Computed values

Calculations on the (100) surface of BaClBr (space group P4/nmm) (7.4 Å film) with GGA-PBEsol yield a calculated minimum direct band gap of 4.603 eV.

With HSE, we obtain for the cubic ZnTe(110) surface (t_film = 4.4 Å) a calculated minimum direct band gap of 3.193 eV. Measurements on bulk ZnTe (cubic, F-43m) find a band gap of 2.26 eV (300 K).

Calculations on a two-dimensional (2D) nanosheet of rhombohedral SnSb2Te4 (space group #166) (2 layers thick) with LAK yield a calculated minimum direct band gap of 0.464 eV.

Calculations on a (010) slab of orthorhombic MgZnO2 (magnesium zinc oxide) (space group #26) (t_film = 22.4 Å) with optB88-vdW yield a calculated minimum direct band gap of 1.818 eV. In experiments on MgZnO2 (alloy, P63mc), the band gap is 4.5 eV (film).

Calculations on the trigonal Ga2BSbAs2(11-20) surface (space group #156) (t_film = 7.8 Å) with HSEsol yield a calculated minimum direct band gap of 1.635 eV.

With HSE, we obtain for the lonsdaleite Si(0001) surface (H-terminated 15.9 Å slab) a calculated minimum direct band gap of 1.897 eV. Measurements on bulk Si (Fd-3m) find a smallest direct gap of 3.48 eV.

Calculations on a (100) thin film of Al2O3 (aluminum oxide) (about 12 Å thick, with scandium in place of the outermost aluminum) with GGA-PBE yield a calculated minimum direct band gap of 4.656 eV.

Calculations on a (100) slab of tetragonal BaSrF4 (barium strontium fluoride) (space group #129) (t_film = 6.3 Å) with GGA-PBE yield a calculated minimum direct band gap of 5.249 eV.

Calculations on tetragonal Li4AgCl5 (lithium silver chloride) (space group #139) with HSE yield a calculated minimum direct band gap of 5.458 eV.

Calculations on the zinc-blende SiGe(110) surface (H-terminated 7.9 Å slab) with RPBE yield a calculated minimum direct band gap of 1.344 eV.

With HSE06@PBE, we obtain for the (10-10) surface of Ge3Si (space group P63mc) (6.9 Å film, hydrogen-capped) a calculated minimum direct band gap of 1.729 eV.

With HSE06@PBE, we obtain for trigonal HgZn2Te3 (mercury zinc telluride) (space group #156) a calculated minimum direct band gap of 1.105 eV.